Computed values

Crystal & Space group & measured & Method & Result \\
\hline
A15 Nb3In & - & - & r²SCAN & density 8.75 g/cm³; energy above competing phases 33 meV/atom; cohesive energy 5.48 eV/atom; states at Fermi level 1.62 per eV per atom \\
L10 PtZn & P4/mmm & - & PBEsol with the coupling to phonons & Sommerfeld coefficient γ 1.18 mJ/(mol K²) \\
RbInO2 & R-3m & - & HSE & net moment 0.00 μB/atom \\
Hf2AuH2 & I4/mmm & - & r²SCAN & density 14.24 g/cm³; energy above competing phases 53 meV/atom; cohesive energy 4.66 eV/atom; states at Fermi level 0.55 per eV per atom \\
α-titanium nitride bromide & - & - & r2SCAN+D4 & hole mass in the lightest direction 0.21 mₑ; holes' distance to the next band at their edge 0.22 eV; mean hole mass within the layers 0.27 mₑ \\
sodium indate & R-3m & - & r²SCAN & net moment 0.00 μB/atom \\
monoclinic NaSbS2 & C2/c & - & r2SCAN+rVV10 & density-of-states mass of the electrons 1.49 mₑ; electron mass in the lightest direction 0.21 mₑ; electron mass in the heaviest direction 4.06 mₑ; electrons' distance to the next band at their edge 0.14 eV; density-of-states mass of the holes 0.38 mₑ; hole mass in the lightest direction 0.23 mₑ \\
ZnZrF6 & Fm-3m & - & r²SCAN & energy of formation -3.48 eV/atom \\
CeAlSi2 & P-3m1 & - & PBEsol, Reuss's bound at 300 K & Reuss bulk modulus at 300 K by PBEsol 84 GPa \\
L10 PtCd & - & - & r²SCAN & volume 17.0 Å³/atom \\
LaAgCdP2 & P3m1 & - & r²SCAN & volume 22.5 Å³/atom \\
KCdAs & P63/mmc & - & r2SCAN+rVV10 & volume 28.9 Å³/atom \\
BaZnAl3 & I4mm & - & linear response in r2SCAN & electron-phonon coupling λ in r2SCAN 0.40 \\
half-Heusler lithium zinc antimonide (110) surface & - & - & r2SCAN+rVV10 & surface energy 0.54 J/m2 \\
Sr2TaN3 & C2/c & - & DD-r2SCANH with spin-orbit coupling & excess of the least direct gap over the band gap by DD-r2SCANH 0.03 eV \\
ZrGeO4 & I41/a & volume = 10.41 Å³/atom (diffraction) & r²SCAN & volume 10.5 Å³/atom \\